Simulation summary

When Au$_2$AsPO$_8$ (C2) is calculated with DFT-LDA (remark: doubtful: it includes the strain energy of another functional's geometry), the mixing enthalpy with respect to C2/c AuPO$_4$ and C2/c AuAsO$_4$ is 3.873 meV atom⁻¹.

When Hg$_2$SiGePAs$_3$ (P1) is calculated with r²SCAN+D3(BJ)-ATM, the volume per atom is 23.6 Å³/atom.

When InCuAg (I4mm) ((100) plane strained biaxially by -4.5%) is calculated with WC, the volume per atom is 16.6 Å³/atom.

When Nb2V3Zn (Amm2) is calculated with PET-OMAD-S (machine-learned potential), the G$_H$ is 33.62 GPa, the Hill Young's modulus E$_H$ is 94.04 GPa, the max. Γ phonon freq. (computed cell) is 265.6 1/cm, the mixing enthalpy with respect to Cmmm V$_5$Zn and Cmmm Nb$_5$Zn is 34.64 meV atom⁻¹, the ν$_{VRH}$ is 0.399 and the longitudinal wave velocity of the polycrystalline aggregate is 5.114 km s⁻¹.

We ran DFT (r2SCAN) on Cu2HgSnTe4 (I-42m) (+0.75% biaxial strain in the (001) plane) and found that its volume per atom is 30.5 Å³/atom.

We ran DFT (PBEsol) on palladium tetrafluoride (PdF$_4$) (Fdd2) ((001) plane strained biaxially by +0.8%) and found that its theoretical minimum direct band gap is 0.852 eV.

When TiHf$_2$SSe$_5$ (Cm) is calculated with DFT-LDA, the mean density of states in a window of roughly ±0.2 eV centred on E$_F$ is 0.142 states/eV per atom.

When ZrSn2S3Se3 (P3m1) (-0.75% uniaxial strain along [11-20]) is calculated with rVV10, the volume per atom is 25.0 Å³/atom.

When NbCsTeO$_6$ (P312) is calculated with DFT (PBEsol), the theoretical minimum direct band gap is 1.879 eV.

We ran DFT (r2SCAN) on Au2ZnSnS3Te (Cm) (on the lattice of Au2CdSnS3Te) and found that its nearest-neighbor distance averaged over all atoms is 2.416 Å and its Zn-site bond length averaged over the 4 nearest neighbours is 2.503 Å.

When AlTi$_2$C (R3m) is calculated with PBEsol+DMFT, the largest local d moment surviving at long times in the paramagnet is 0.044 Bohr magnetons, the max. d-shell μ$_{inst}$ is 1.570 Bohr magnetons and the quasiparticle mass renormalization is 1.127.

When silicon carbide (SiC) (Cmmm) (P = 9 GPa) is calculated with PET-MAD-S 1.6+D3(BJ) (machine-learned potential) (remark: doubtful: it relaxed to a cell whose proportions differ from the given one's by over 8%; without LO-TO splitting), the top zone-centre optical mode is 1447 1/cm. In experiments on SiC (3-layer polytype, F-43m) at ambient pressure, the highest zone-centre phonon is 795 cm⁻¹ (Raman).

We ran DFT (r2SCAN) on iron diboride (FeB$_2$) (Pmmn) and found that its theoretical band gap is 0.00 eV.

We ran hybrid DFT (HSE06) on LiTeF6 (Fm-3m) (remark: doubtful: it includes the strain energy of another functional's geometry) and found that its formation energy is -2.20 eV per atom.

We ran MS0 on Pb2HfTiO6 (Imm2) and found that its electron effective mass m* is 0.38 m0.

When wurtzite GaAs (P63mc) (+2.25% shear strain between [0001] and [11-20]) is calculated with PET-MAD-S 1.6 (machine-learned potential), the strain energy is 1.181 meV atom⁻¹ and the τ is 0.743 GPa.

We ran r²SCAN+SOC on L10 CrPt (P4/mmm) and found that its mean density of states in a window of roughly ±0.4 eV centred on E$_F$ is 1.098 states/eV per atom, its largest on-site spin moment is 3.064 Bohr magnetons and its largest absolute orbital contribution to an atom's magnetic moment is 0.045 Bohr magnetons. When CrPt (CuAuI type, P4/mmm) is measured, the ordered moment is 2.24 μB (for Cr, 300 K, atomically ordered).

When V$_2$CN (P-6m2) is calculated with PET-OMat-S (machine-learned potential) (remark: without LO-TO splitting), the top zone-centre optical mode is 692 1/cm.

When Ga$_4$PAs$_2$Sb (I-4) is calculated with GFN1-xTB (tight binding), the lowest zone-center optical phonon frequency (negative if imaginary) is 55.39 1/cm.

When Nb$_2$NaLiO$_6$ (Pmm2) is calculated with vdW-DF3-opt2, the volume per atom is 12.6 Å³/atom.

When Pb$_2$Sn$_2$CGe$_3$ (Pmm2) is calculated with vdW-DF3-opt2, the volume per atom is 27.2 Å³/atom.

We ran HSEsol on Al$_2$In$_2$AsSb$_3$ (P-4m2) (remark: without LO-TO splitting) and found that its top zone-centre optical mode is 341 1/cm.

We ran SCAN on SnSiGe$_2$ (P-4m2) ((001) plane strained biaxially by -1.5%) and found that its strain energy is 4.500 meV atom⁻¹ and its average in-plane stress (tensile positive) is -1.950 GPa.

When GaAgP$_2$Se$_6$ (C2) is calculated with HSE06+D3(BJ), the bulk modulus B is 36 GPa.